Simulation summary

At the PBEsol level, MgZn$_3$S$_2$Se$_2$ (P3m1, #156) (remark: without LO-TO splitting) shows a highest phonon wavenumber at q = 0 (without LO–TO splitting) of 362 cm^-1. Measurements on unstrained SrTiO3 (cubic perovskite, Pm-3m) find a highest zone-centre phonon of 546 cm⁻¹ (earlier experimental reports). According to rigid-ion Morse (force field), tetragonal SrTiO$_3$ (uniaxial strain ε = +2% along [001]) (remark: doubtful: the result may have an error that comes from the set-up or the analysis; without LO-TO splitting) has a highest phonon wavenumber at q = 0 (without LO–TO splitting) of 692 cm^-1. At the rigid-ion Morse (force field) level, TiGeO$_4$ (F$\bar{4}$3m, #216) (under 1.5 GPa) (remark: without LO-TO splitting) shows a highest phonon wavenumber at q = 0 (without LO–TO splitting) of 1064 cm^-1. At the r2SCAN level, AgAuO (P4/mmm) (remark: without LO-TO splitting) shows a highest phonon wavenumber at q = 0 (without LO–TO splitting) of 451 cm^-1. According to MACE-MPA-0 (machine-learned potential), Ni$_2$AgCuIn$_2$ (Amm2, #38) (remark: without LO-TO splitting) has a highest phonon wavenumber at q = 0 (without LO–TO splitting) of 225 cm^-1. At the PET-OMat-S (machine-learned potential) level, CoSn2 (I4/mcm) (+1.5% biaxial strain in the (001) plane) (remark: without LO-TO splitting) shows a highest phonon wavenumber at q = 0 (without LO–TO splitting) of 210 cm^-1. At the BLYP level, hexagonal MgB$_2$ (remark: without LO-TO splitting) shows a highest phonon wavenumber at q = 0 (without LO–TO splitting) of 684 cm^-1. According to MACE-MPA-0 (machine-learned potential), InLiO (P4/mmm, #123) (ε$_{biax}$ = +0.5% in the (001) plane) (remark: without LO-TO splitting) has a highest phonon wavenumber at q = 0 (without LO–TO splitting) of 361 cm^-1. According to PET-OMat-S+D3(BJ) (machine-learned potential), Al$_{12}$P$_6$As$_3$BiSb$_2$ (P1, #1) (remark: without LO-TO splitting) has a highest phonon wavenumber at q = 0 (without LO–TO splitting) of 427 cm^-1. At the PBEsol level, TaSn (P6$_3$/mmc, #194) (remark: without LO-TO splitting) shows a highest phonon wavenumber at q = 0 (without LO–TO splitting) of 236 cm^-1. According to PBEsol, a free-standing 2D crystal of C (ΔL/L$_0$ = +4% along the in-plane direction orthogonal to a shortest lattice vector, other dimensions clamped) (remark: doubtful; without LO-TO splitting) has a highest phonon wavenumber at q = 0 (without LO–TO splitting) of 1507 cm^-1. According to PBE+D3(BJ), SnPtS$_2$Se$_2$ (Pm, #6) (remark: without LO-TO splitting) has a highest phonon wavenumber at q = 0 (without LO–TO splitting) of 307 cm^-1. According to PBE, Ni$_2$AuIn$_3$ (Cmmm, #65) (remark: without LO-TO splitting) has a highest phonon wavenumber at q = 0 (without LO–TO splitting) of 211 cm^-1. At the PBEsol level, WMo (Cmmm) (-2% biaxial strain in the (100) plane) (remark: without LO-TO splitting) shows a highest phonon wavenumber at q = 0 (without LO–TO splitting) of 275 cm^-1. At the PBEsol level, TiRuIrAl (P4mm) (remark: without LO-TO splitting) shows a highest phonon wavenumber at q = 0 (without LO–TO splitting) of 409 cm^-1. At the PET-OMAD-S (machine-learned potential) level, HfSi$_2$C$_3$ (Imm2, #44) (remark: without LO-TO splitting) shows a highest phonon wavenumber at q = 0 (without LO–TO splitting) of 869 cm^-1. In experiments on unstrained SnO2 (rutile, P42/mnm), the highest zone-centre phonon is 776 cm⁻¹ (single crystal, B2g, Raman). At the RPBE level, SnO2 (P42/mnm) (on the lattice of RuO2) (remark: without LO-TO splitting) shows a highest phonon wavenumber at q = 0 (without LO–TO splitting) of 927 cm^-1. At the PET-OMat-S (machine-learned potential) level, ZrC (P63mc) (remark: without LO-TO splitting) shows a highest phonon wavenumber at q = 0 (without LO–TO splitting) of 541 cm^-1. As measured, CsBr (Pm-3m) has a highest zone-centre phonon of 76.39 cm⁻¹ (measured phonon dispersion). According to PBE, rock-salt CsBr (Fm$\bar{3}$m, #225) (remark: without LO-TO splitting) has a highest phonon wavenumber at q = 0 (without LO–TO splitting) of 64 cm^-1. According to SevenNet-0 (machine-learned potential), FeZn3C4 (Immm) (remark: doubtful: it relaxed to a cell whose proportions differ from the given one's by over 8%; without LO-TO splitting) has a highest phonon wavenumber at q = 0 (without LO–TO splitting) of 1498 cm^-1. Experimentally, HfO2 (monoclinic, P21/c) has a highest zone-centre phonon of 774 cm⁻¹ (highest Raman-active mode, Raman spectroscopy). At the r2SCAN level, tetragonal HfO$_2$ (remark: without LO-TO splitting) shows a highest phonon wavenumber at q = 0 (without LO–TO splitting) of 688 cm^-1. According to PBE, LaCuOSe (P4/nmm, #129) (ε$_{biax}$ = +2% in the (001) plane) (remark: without LO-TO splitting) has a highest phonon wavenumber at q = 0 (without LO–TO splitting) of 406 cm^-1. According to revPBE, RuAl$_2$ (I4/mmm, #139) (under 12 GPa) (remark: without LO-TO splitting) has a highest phonon wavenumber at q = 0 (without LO–TO splitting) of 466 cm^-1. At the LDA level, SnTiS2Se2 (P3m1) (remark: without LO-TO splitting) shows a highest phonon wavenumber at q = 0 (without LO–TO splitting) of 340 cm^-1.